First-principles data

Pb3SnTi2O9 [P4mm], -1% biaxial strain in the (001) plane
functional: DFT-PBEsol
strain normal to the (001) plane: 3.190 %

Ho2Fe5SiC2 [P4/mbm]
functional: DFT-PBE
energy of formation: -0.1 eV/atom

PtNi3Al4 [R3]
functional: PW91
remark: doubtful
density of states within about 0.2 eV of the Fermi level: 0.258 states/eV per atom

ordered Mg0.5Cd0.5SnO3 [R3, #146]
functional: DFT-r2SCAN
hole mass (harmonic mean over directions): 2.241 m_e

ordered Mg0.75Zn0.25O [R-3m, #166], +1% [11-20] uniaxial strain
functional: DFT-PBE
volume: 10 Å³/atom

TaBiPb2O6 [Pmm2, #25], P = 1.5 GPa
functional: DFT-PBEsol
mean electron mass: 0.52 m_e

CdSnS2 [R3m], +1.5% uniaxial strain along [1-100]
functional: PBE+D3(BJ)
volume: 27 Å³/atom

ordered InP0.8As0.2 [Imm2, #44], under uniaxial strain of +3% in the [010] direction, other dimensions fixed
functional: DFT-PBE
energy relative to the unstrained cell: 7.428 meV/atom
uniaxial stress, positive in tension: 2.849 GPa

ordered Si0.5Ge0.5O2 [I41md, #109], +1% [001] uniaxial strain
functional: HSE06@PBE
computed smallest direct gap: 4.895 eV

Sn2Ag3Ni3 [P4mm, #99], +4.5% [110]/[001] shear strain
functional: DFT-r2SCAN
computed band gap: 0.0 eV

Pb2HfSnO6 [P4mm]
functional: DFT-PBEsol
mean electron mass: 0.35 m_e

H2CdGeO4 [Pm, #6]
functional: DFT-PBEsol
hole mass (harmonic mean over directions): 1.500 m_e
shear modulus (Hill average): 61.23 GPa
Young's modulus (Hill average): 160.0 GPa
Poisson's ratio (Hill average): 0.307
longitudinal speed of sound in a polycrystal: 6.132 km/s

CoMoSi [F-43m, #216]
functional: DFT-PBE
volume: 14 Å³/atom

L12 Co3Nb [Pm-3m, #221]
functional: DFT-PBEsol
remark: doubtful
density of states within about 0.2 eV of the Fermi level: 0.986 states/eV per atom

ZrHf2GeO8 [Pmm2, #25]
functional: AM05
volume: 11 Å³/atom

Pb3SeO6 [Cmcm]
functional: r²SCAN+rVV10
energy of formation: -1.1 eV/atom

Cu2CaSi2 [I4/mmm, #139], P = 8 GPa
functional: PET-OMat-S (machine-learned potential)
volume: 15 Å³/atom
expt.: Cu2CaSi2 (I4/mmm) at ambient pressure: volume = 16.32 Å³/atom (diffraction)

ordered PbHf0.5Ti0.5O3 [R3m, #160], +0.5% (11-20) biaxial strain
functional: GLLB-SC
remark: doubtful
hole mass (harmonic mean over directions): 0.719 m_e

IrZrSi2 [Pmn21, #31]
functional: PET-MAD-S 1.6 (machine-learned potential)
shear modulus (Hill average): 61.25 GPa
Young's modulus (Hill average): 163.9 GPa

Se [Pmc21, #26], P = 4.5 GPa
functional: PW91
remark: doubtful: it includes the strain energy of another functional's geometry
enthalpy relative to the C2/m structure: 3.48 meV/atom

ordered Mg0.5Zn0.5O [P3m1, #156]
functional: rigid-ion Morse (force field)
volume: 12 Å³/atom

2H-ZnS, (0001) plane strained biaxially by +2.4%, remaining dimensions unchanged
functional: DFT-PBE
energy relative to the unstrained cell: 10.66 meV/atom
mean in-plane stress, positive in tension: 3.579 GPa

AlB2-type TaB2
functional: DFT-PBE
resistivity times mean free path, ρλ (in the basal plane): 5.909 10⁻¹⁶ Ω m²
resistivity times mean free path, ρλ (along c): 5.604 10⁻¹⁶ Ω m²

WSeTe [P-6m2, #187]
functional: PBE+D3(BJ)
energy of formation: -0.3 eV/atom

VSiC2 [P63mc, #186]
functional: DFT (LDA)
density of states within about 0.2 eV of the Fermi level: 0.541 states/eV per atom

AlGaYN3 [Cm, #8]
functional: HSE06@PBE
computed band gap: 3.7 eV

TaSbO5 [I4mm]
functional: HSE06@PBE
computed band gap: 3.8 eV

IrRuNiAl3 [P3m1]
functional: MACE-MPA-0 (machine-learned potential)
bulk modulus: 208 GPa

ordered W0.5Mo0.5S2 [P-6m2, #187]
functional: DFT (LDA)
lowest optical phonon at the zone centre (negative if imaginary): 32.38 cm⁻¹

Fe6LiGe3Si [R3m, #160], -3.6% [0001] uniaxial strain
functional: DFT-PBE
volume: 12 Å³/atom

WMo2N3 [P-3m1], -1.6% biaxial strain in the (0001) plane
functional: LAK
density of states within about 0.4 eV of the Fermi level: 0.441 states/eV per atom

WMoO6 [P4/mmm]
functional: DFT (LDA)
remark: doubtful: it includes the strain energy of another functional's geometry
energy of formation: -2.3 eV/atom